With r²SCAN+rVV10, we obtain for Al1 Co1 Ni2 in P4/mmm a DOS near EF (about ±0.2 eV) of 0.554 states/eV per atom, an average Fermi velocity of 3.057 10⁵ m/s, a spin polarization near EF of -62.89 %, a highest spin magnetic moment among all atomic sites of 1.753 μ_B and an orbital magnetic moment of the most magnetic element of 0.067 μ_B.
With r2SCAN meta-GGA, we obtain for La4SeS3O4 in Cm (at 6 GPa) a V/N of 19 Å³ per atom.
Calculations on barium indium oxide (Ba2In2O5) in Ima2 (+0.5% biaxial strain in the (001) plane) with r2SCAN meta-GGA yield a length of lattice vector a of 16.79 Å, a b-axis lattice constant of 6.177 Å, a unit-cell edge length c of 5.964 Å, a mass per unit volume of 6.274 g/cm3, an average nearest-neighbor distance of 2.222 Å and a minimum first-shell distance around O of 2.051 Å. Experimentally, Ba2In2O5 (Ima2) has a = 16.754, b = 6.105, c = 5.973 Å (diffraction, on the paper's own axes).
Calculations on O1 S2 Y2 in P4/nmm (on the lattice of Bi2OS2) with HISS yield an electron effective mass of 0.41 m₀.
With DFT (PBEsol), we obtain for Co2 La1 Zn2 in I4/mmm (remark: without LO-TO splitting) a highest Γ-point phonon frequency of 291 cm⁻¹.
Calculations on carbon dioxide (CO2) in P42/mnm (at 2 GPa) with vdW-DF3-opt1 yield a V/N of 12 Å³ per atom. When CO2 (Pa-3) at ambient pressure is measured, the volume is 14.82 Å³/atom (150 K, diffraction).
Calculations on Hf4TiV in Amm2 with PBEsol+SOC yield a DOS near EF (about ±0.2 eV) of 1.485 states/eV per atom, a highest spin magnetic moment among all atomic sites of 1.578 μ_B and a largest single-atom μ_orb (magnitude) of 0.130 μ_B.
Calculations on Pb4GeS2Se3 in R-3m with DFT (PBEsol) yield a stiffness matrix element C44 of 52.64 GPa, a Poisson's ratio (Hill) of 0.255, a longitudinal wave speed cL in a polycrystal of 3.659 km/s, a transverse acoustic velocity vT in polycrystalline form of 2.097 km/s and a Debye characteristic temperature from elastic data of 234.5 K.
With MACE-MPA-0 (machine-learned potential), we obtain for Cu1 Mo1 Pd2 in I4/mmm a V/N of 14 Å³ per atom.
Calculations on C7H4BrNS in P21 (at 3 GPa) with r²SCAN+D3(BJ) yield a V/N of 11 Å³ per atom.
With r²SCAN+D3(BJ), we obtain for C32H30O8S2 in P-1 (at 1 GPa) (remark: without LO-TO splitting) a highest Γ-point phonon frequency of 3227 cm⁻¹.
With HSE06+D3, we obtain for Hf2 Se10 Sn2 Zr1 in P-3m1 (-1% biaxial strain in the (0001) plane) a computed lowest direct band-gap energy E_dir of 1.691 eV, a strain energy of 1.931 meV atom⁻¹ and an average in-plane stress (σxx + σyy)/2 (tensile > 0) of -1.435 GPa.
With r²SCAN0, we obtain for Cs1 Na1 S2 Zn1 in C2/c a computed E_gap of 4.5 eV.
Calculations on Ag3 Se4 Te1 in C2/m with DFT (PBEsol) yield a DOS near EF (about ±0.4 eV) of 0.442 states/eV per atom and an energy measured from that of the C2/m ordering with an unlike-pair fraction of 42% of -0.018 meV atom⁻¹.
Calculations on Co2 Cu3 Pd2 in Imm2 with PET-OMat-S (machine-learned potential) yield a bulk modulus B0 of 158 GPa.
With SevenNet-l3i5 (machine-learned potential), we obtain for ScInTa2O8 in P2 (remark: without LO-TO splitting) a highest Γ-point phonon frequency of 785 cm⁻¹.